lithium hexafluoroplatinate(IV) (Li2PtF6) (space group No. 136), +3% biaxial strain parallel to (001), zero out-of-plane strain by HSE06@PBE → computed smallest direct gap 4.674 eV
NiCu2Zn (space group No. 123), +3% uniaxial deformation along [001] by DFT (PBEsol) (remark: doubtful) → mean Fermi velocity 5.978 10⁵ m/s
Ta3WC4 (space group No. 10) by r2SCAN meta-GGA → density of states within about 0.4 eV of the Fermi level 0.325 states/eV per atom, energy relative to the C2/m order with 46% unlike pairs 9.233 meV/atom
ordered Ba0.5Sr0.5HfO3 (space group No. 44) by DFT (PBEsol) → energy of formation -3.51 eV per atom
LaCrTeO6 (space group P-31m) by DFT (PBEsol) → net moment 0.22 μB per atom
PtCu3Al8 (space group No. 21), (001) in-plane biaxial strain of +1.5% by DFT (PBEsol) → volume 15.1 Å³ per atom
Rb4AsF (space group No. 166) by SevenNet-0 (machine-learned potential) → elastic constant C44 9.84 GPa
WTiS4 (space group No. 74), under an applied pressure of 20 GPa by r2SCAN meta-GGA → longest distance from S to its first shell of neighbours 2.362 Å, change in volume -17.88 %
CoAgCu4 (space group Pm) by DFT (PBEsol) → computed band gap 0.00 eV
ordered Zr0.2Ti0.8N (space group No. 166), +2% uniaxial deformation along [0001] by PET-OMat-S (machine-learned potential) → energy relative to the unstrained cell 4.161 meV/atom, uniaxial stress, positive in tension 6.675 GPa
aluminium niobate (AlNbO4) (space group No. 115) by HSE06 hybrid DFT → computed band gap 3.58 eV
V5SnN6 (space group C2/m) by PET-OMat-S (machine-learned potential) → volume 9.6 Å³ per atom
GaAl5As6 (space group No. 25) by DFT (PBEsol) → static permittivity 12.2
chalcopyrite BeSiAs2 (space group I-42d) by DFT (PBEsol) (remark: doubtful) → mean electronic relative permittivity 10.98, long-wavelength refractive index (mean over directions) 3.314
KLiTaNbO6 (space group R3) by DFT (PBE) → hole mass (harmonic mean over directions) 1.594 m_e
ordered Hf0.5Zr0.5O2 (space group No. 115), (001) in-plane biaxial strain of +1.6% by WC (remark: doubtful) → hole mass (harmonic mean over directions) 1.421 m_e
WSiC2 (space group No. 156) by TPSS → density of states within about 0.2 eV of the Fermi level 0.287 states/eV per atom, mean Fermi velocity 4.475 10⁵ m/s
CSi2 (space group No. 139) by DFT (PBEsol) → computed band gap 0.00 eV
Cu5FBr4 (space group I4/mmm) by DFT (PBEsol) → energy of formation -0.26 eV per atom
Mg2C (space group Fm-3m), -2.4% uniaxial strain along [001] by r²SCAN+D4 → mean electron mass 0.27 electron masses
Heusler Ni2MgSn by WC → density of states within about 0.2 eV of the Fermi level 0.495 states/eV per atom, mean Fermi velocity 6.554 10⁵ m/s
Ta2NbTiN4 (space group No. 156), (0001) in-plane biaxial strain of +1% by DFT (PBEsol) → density of states within about 0.4 eV of the Fermi level 0.318 states/eV per atom, energy relative to the unstrained cell 4.716 meV/atom, mean in-plane stress, positive in tension 7.188 GPa
GaIn2Sb3 (space group No. 63) by PET-MAD-S 1.6 (machine-learned potential) (remark: doubtful: it relaxed to a cell whose proportions differ from the given one's by over 8%) → lowest optical phonon at the zone centre (negative if imaginary) -107.0 cm⁻¹
ScInN2 (space group P-3m1) by DFT (PBEsol) → lattice constant a 3.232 Å, lattice constant c 15.75 Å, density 6.565 g/cm³, mean distance to the nearest neighbour 2.272 Å
ordered NbS1.5Se0.5 (space group No. 156), under an applied pressure of 1.5 GPa by r²SCAN+D3(BJ) → density of states within about 0.2 eV of the Fermi level 0.856 states/eV per atom
Ag2ZnC4N4S4 (space group C2/c) by DFT (PBEsol) → computed band gap 3.02 eV
ordered ReS1.5Se0.5 (space group No. 156), using the W2S3Se cell parameters by PBE+D3(BJ) → density of states within about 0.2 eV of the Fermi level 0.777 states/eV per atom, spin polarisation near the Fermi level 14.81 %, largest spin moment on one atom 0.310 μB
rhombohedral lanthanum aluminum oxide (space group No. 167), +3% uniaxial deformation along [0001] by HSE06+D3(BJ) → computed smallest direct gap 5.473 eV [experimental value: unstrained LaAlO3 (R-3c): band gap = 5.6 eV (single crystal, optical measurement)]
GeNb3C3Sn (space group P3m1) by rVV10 → energy of formation 0.16 eV per atom
Y2AlN3 (space group No. 71) by SevenNet-l3i5+D3(BJ) (machine-learned potential) → shear modulus (Hill average) 90.86 GPa, Young's modulus (Hill average) 231.2 GPa
Al3CoN (space group No. 160) by DFT-LDA (remark: doubtful: it includes the strain energy of another functional's geometry) → energy of formation -0.32 eV per atom
WHfSTe3 (space group P3m1) by DFT (PBE) → density of states within about 0.2 eV of the Fermi level 0.329 states/eV per atom